| crystal | space group | case | theory | result | experimental value |
|---|---|---|---|---|---|
| Ni3O4 | Pbam | - | r2SCAN+U | theoretical density 6.05 g/cm³ | - |
| NaMgFeF6 | Pmma | - | r2SCAN+U | largest atomic magnetic moment 4.09 μB; μ0M 0.00 T; energy change from FM to the most stable non-FM ordering -44 meV per magnetic atom | - |
| ordered CaTe0.5Se0.5 | P6_3/mmc | - | r²SCAN | atomic volume 29.3 Å³ per atom | - |
| NbMoO2F4 | P-1 | - | r2SCAN+U | atomic volume 15.8 Å³ per atom | - |
| CsVTeO6 | Imma | - | HSE06 | calculated minimum direct band gap 2.89 eV | - |
| LaCoO2 | R-3m | - | r2SCANh | ΔHf -2.56 eV per atom | - |
| Ca2YInS4 | Cmmm | - | HSEsol | total magnetic moment per atom 0.00 μ_B/atom | - |
| CuScS2 | P3m1 | - | GGA-PBE | atomic volume 18.4 Å³ per atom | volume 18.40 Å³/atom (diffraction) |
| NaCuP | P6_3/mmc | no spin | r²SCAN | theoretical density 3.50 g/cm³; cohesive energy of the solid 3.10 eV per atom; DOS at the Fermi level 0.64 per eV per atom | - |
| La2Os2I | P-3m1 | - | r2SCAN+rVV10 | total magnetic moment per atom 0.00 μ_B/atom | - |
| rock-salt manganese telluride | Fm-3m | - | HSE06 | calculated minimum direct band gap 1.86 eV | MnTe (NiAs type, P63/mmc): smallest direct gap 1.3 eV (approximate) |
| triple perovskite Sr3NiTa2O9 | - | - | r2SCAN+U | theoretical density 7.17 g/cm³; formation energy ΔEcp relative to the most competing phases -30 meV/atom | - |